With DFT-LDA, we obtain for monoclinic Ta2W3C2N3 in No. 6 a mass per unit volume of 15.93 g cm⁻³, a mean nearest-neighbour (NN) spacing of 2.177 angstrom, a length of lattice vector a of 5.008 angstrom, a b of 2.819 angstrom, a lattice parameter c of 7.652 angstrom and an angle β between the conventional lattice vectors a and c of 109.1 deg.

Calculations on monoclinic K3TaNb2O9 in No. 8 ((100) plane strained biaxially by +2%) with DFT (PBE) yield an electron effective mass of 0.64 m_0.

Calculations on orthorhombic Tl4AgInH8 in No. 65 (with the lattice vectors of Cs4AgInH8) with DFT (PBE) yield an electronic DOS in a window of about ±0.4 eV centered on the Fermi energy of 0.207 states/eV per atom.

Calculations on orthorhombic KTiOSe in No. 25 with SevenNet-0 (machine-learned potential) (remark: doubtful: it relaxed to a cell whose proportions differ from the given one's by over 8%; without LO-TO splitting) yield a highest Γ-point phonon frequency of 440 cm-1.

Calculations on cubic Sn3PbSeS3 in No. 221 with HSE06 hybrid DFT (remark: doubtful: it includes the strain energy of another functional's geometry) yield a ΔE relative to the P4/mmm configuration of -7.707 meV/atom.

With DFT (PBEsol), we obtain for LiNbO2 in P63/mmc (+2% biaxial strain in the (11-20) plane, other dimensions held) an electron effective mass of 1.40 m_0.

Calculations on monoclinic HfGeSiN4 in No. 6 with MACE-MPA-0 (machine-learned potential) yield a lowest optical phonon frequency at Γ (imaginary shown as negative) of 56.58 cm-1.

With PET-OMat-S (machine-learned potential), we obtain for cubic Au3Sn in No. 221 (remark: without LO-TO splitting) a highest Γ-point phonon frequency of 105 cm-1.

With HSE06@PBE, we obtain for tetragonal BaSnBr4 in No. 129 a theoretical band gap of 3.43 eV.

Calculations on orthorhombic Pt2AgCu5 in No. 65 ((010) plane strained biaxially by -0.75%) with DFT (PBE) yield an atomic volume of 13.6 Å³/atom.

Calculations on rhombohedral InFeCrO4 in No. 160 with PET-OMat-S (machine-learned potential) yield a c44 of 49.40 GPa.

Calculations on orthorhombic MgSeO4 in No. 63 with DFT (PBE) yield a lowest optical phonon frequency at Γ (imaginary shown as negative) of 113.1 cm-1.

With DFT (PBEsol), we obtain for HfTiSe4 in Pc a ⟨d⟩ from the Ti site to its 6 NNs of 2.548 angstrom.

With DFT (PBEsol), we obtain for rhombohedral Hg5S3Se2 in No. 160 a formation energy of -0.20 eV/atom.

Calculations on perovskite KZnF3 (-1% [001] uniaxial strain) with DFT (PBEsol) yield an εs of 9.5. In the lab, unstrained KZnF3 (Pm-3m) shows a static permittivity of 8.85.

With SevenNet-l3i5 (machine-learned potential), we obtain for trigonal WMoN2 in No. 164 a c44 of 108.8 GPa.

With WC, we obtain for BaPbSn2O6 in Amm2 (remark: doubtful: it includes the strain energy of another functional's geometry) a formation energy of -1.85 eV/atom.

Calculations on orthorhombic Hf3VFe2Si6 in No. 71 with DFT (PBE) yield a net magnetization of 0.14 μB per atom.

Calculations on Cd5S2Se2Te in I-4m2 (-0.75% biaxial strain in the (100) plane) with DFT (PBEsol) yield a ΔE vs. the undeformed cell of 0.948 meV/atom and a direction-averaged in-plane stress σip (positive for tension) of -0.590 GPa.

Calculations on AgInAsCl in P3m1 (+2% biaxial strain in the (0001) plane, other dimensions held) with r2SCAN meta-GGA yield a theoretical band gap of 0.62 eV.

Calculations on monoclinic Ti3Se2O4 in No. 5 ((001) plane strained biaxially by -3%) with DFT-LDA yield a theoretical band gap of 1.30 eV.

With r2SCAN+D3(BJ), we obtain for orthorhombic AlB3N2As2 in No. 44 a theoretical minimum direct energy gap of 1.182 eV.

With MACE-MPA-0 (machine-learned potential), we obtain for TaNbP2 in Pmm2 a formation energy of -0.93 eV/atom.

Calculations on trigonal Fe2CoNi in No. 156 with LAK yield an electronic DOS in a window of about ±0.2 eV centered on the Fermi energy of 0.677 states/eV per atom, an average vF of 3.335 10⁵ m/s, a spin polarization P close to the Fermi level of -66.91 % and a largest local magnetic moment (spin contribution) of 2.884 μB.

With DFT-LDA, we obtain for anatase TiO2 in I41/amd an atomic volume of 11.1 Å³/atom. In the lab, TiO2 (I41/amd) shows a volume of 11.36 Å³/atom (diffraction).

Calculations on marcasite-type OsP2 with DFT (PBEsol) yield a lowest optical phonon frequency at Γ (imaginary shown as negative) of 155.3 cm-1.

With revTPSS, we obtain for rhombohedral SbFeO3 in No. 160 an orientationally averaged effective hole mass (harmonic average) of 1.439 m_0 and a largest local magnetic moment (spin contribution) of 3.791 μB.

Calculations on trigonal WMo3S6Se2 in No. 156 ((0001) plane strained biaxially by +1%) with PET-OMAD-S+D3(BJ) (machine-learned potential) yield an atomic volume of 17.1 Å³/atom.

Calculations on orthorhombic HfZrTi2N4 in No. 67 with LAK yield a theoretical band gap of 0.00 eV.

With MACE-MPA-0 (machine-learned potential), we obtain for Li6CuCl8 in Fm-3m a formation energy of -1.64 eV/atom.

With DFT (PBEsol), we obtain for CsCl-type MgAg a c44 of 55.75 GPa, a Poisson's ratio (Hill) of 0.315, a longitudinal acoustic velocity (polycrystalline average) of 4.275 km s⁻¹, a speed of sound (shear waves, polycrystal) of 2.222 km s⁻¹ and a Debye temperature ΘD from the average sound velocity of 284.0 K. Measurements on it find a C44 of 51.7 GPa (beta', single crystal, 77 K).

With DFT (PBE), we obtain for B1 CaO ((001) plane strained biaxially by +3%) a ΔE vs. the undeformed cell of 15.34 meV/atom and a direction-averaged in-plane stress σip (positive for tension) of 5.579 GPa.